Compound, Space group, Functional, Cell volume per atom [Å³ per atom], experiment
cubic Pd2SbTe, Fm-3m, r²SCAN, 20, -
trigonal CaBe2P2, P-3m1, PBE, 16, -
CsHg3Cl5, Cmcm, r2SCAN+rVV10, 29, -
orthorhombic CaRe2O6, Pmc2_1, r²SCAN, 12, -
TmMn4Ge2, P42/mnm, r²SCAN, 17, -
orthorhombic ScTiFe2Si2, Pmn2_1, PBE, 14, -
trigonal BaNiTeO6, P312, r2SCAN+rVV10, 14, -
monoclinic MnBO3, C2/c, r²SCAN, 9, -
orthorhombic Li2Ca, Fddd, r²SCAN, 29, Li2Ca (Fd-3m): volume = 28.94 Å³/atom (diffraction)
D024 ZrPt3, P63/mmc, PBE, 17, ZrPt3 (Pm-3m): volume = 15.88 Å³/atom (diffraction)
orthorhombic ReOsIr, Pnma, PBE, 14, -
cubic MnPd7, Fm-3m, r²SCAN, 15, -